Computed values

We ran DFT-PBE on a (11-20) film of Si5C (about 7 Å thick ({110} on the underlying cubic axes), with Sn for the outermost Si) and found that its computed band gap is 0.0 eV.

We ran BLYP on the SnCu₃ (0001) surface (P6₃/mmc, No. 194) (slab thickness = 6.3 Å) and found that its computed band gap is 0.0 eV. As measured, bulk SnCu3 (phase not stated) has a band gap of 0 eV (a metal, no gap).

When ordered Si₀.₅Ge₂.₅N₄ (I4̄, No. 82) is calculated with WC, the computed band gap is 2.3 eV.

When ThCr2Si2-type BaCo2As2 (I4/mmm) is calculated with DFT (LDA), the computed band gap is 0.0 eV. When it is measured, the band gap is 0 eV (a metal, no gap).

When an atomically thin sheet of Sb₄Ga₂Se₆Te₃ (Cm, No. 8) (1-layer-thick film) is calculated with PBE+D3, the computed band gap is 0.7 eV.

When the SnPbSeTe (112̄0) surface (R3m, No. 160) (slab thickness = 6.6 Å) is calculated with HSE06@PBE, the computed band gap is 0.7 eV.

When an atomically thin sheet of GeSb₂Se₄ (R3m, No. 160) (1-layer-thick film) is calculated with rev-vdW-DF2 (remark: doubtful: the gap is so narrow that the bands may be crossed or inverted), the computed band gap is 0.1 eV.

When α-cristobalite SiO2 (P43212) is calculated with PBE+D3, the computed band gap is 5.7 eV. When SiO2 (amorphous, fused silica) is measured, the band gap is 8.9 eV.

We ran LDA (VWN) on the (10-10) surface of Ti2Ga (P63/mmc) (11.6 Å film) and found that its computed band gap is 0.0 eV.

We ran DFT (LDA) on an atomically thin sheet of BiSbTe₃ (P2/m, No. 10) (1-layer-thick film) and found that its computed band gap is 0.8 eV.

When an atomically thin sheet of 1T-stannic selenide (P3̄m1, No. 164) (1-layer-thick film) is calculated with MS2, the computed band gap is 1.0 eV. As measured, SnSe2 (P-3m1) has a band gap of 1.0 eV (n-type).

When beta-quartz germanium oxide is calculated with DFT-PBEsol, the computed band gap is 3.0 eV. When GeO2 (rutile, P42/mnm) is measured, the band gap is 4.6 eV.

When an atomically thin sheet of CdI2-type magnesium diiodide (P3̄m1, No. 164) (2 ML) is calculated with DFT (LDA), the computed band gap is 3.5 eV.

We ran DFT-PBEsol on the (10-10) surface of NbCu (P63/mmc) (3.4 Å film) and found that its computed band gap is 0.0 eV.

We ran DFT-PBE on HfSiC2 (R3m) and found that its computed band gap is 1.3 eV.

We ran DFT-PBE on B1 lead monoselenide and found that its computed band gap is 0.4 eV. Experimentally, it has a band gap of 0.28 eV (direct).

We ran HSE06@PBE on GeHfSn₂O₈ (P4̄m2, No. 115) and found that its computed band gap is 4.7 eV.

When the zincblende gallium(III) antimonide (110) surface (F4̄3m, No. 216) (slab thickness = 13.0 Å) is calculated with DFT (LDA), the computed band gap is 0.4 eV. Measurements on bulk GaSb (zincblende, F-43m) find a band gap of 0.81 eV (4 K).

When ZnMgGeO₄ (Imma, No. 74) is calculated with DFT-PBEsol, the computed band gap is 1.8 eV.

When Sc3Cd2AgSn3 (Amm2) is calculated with DFT-PBEsol, the computed band gap is 0.0 eV.

We ran DFT (r2SCAN) on an atomically thin sheet of TiHf₂Se₃Te₃ (Cm, No. 8) (2 ML) and found that its computed band gap is 0.0 eV.

When magnesium antimonate (P4₂/mnm, No. 136) is calculated with DFT (r2SCAN), the computed band gap is 2.1 eV. When it is measured, the optical gap is 4.3 eV (powder, optical).

When ordered Ge₀.₅Si₀.₅CrSe₃ (R3, No. 146) is calculated with HSEsol, the computed band gap is 1.4 eV.

We ran hybrid DFT (HSE06) on SnPbS₂ (Pmm2, No. 25) and found that its computed band gap is 0.0 eV. Experiment gives SnPbS2 (Pnma) an optical gap of 1.05 eV.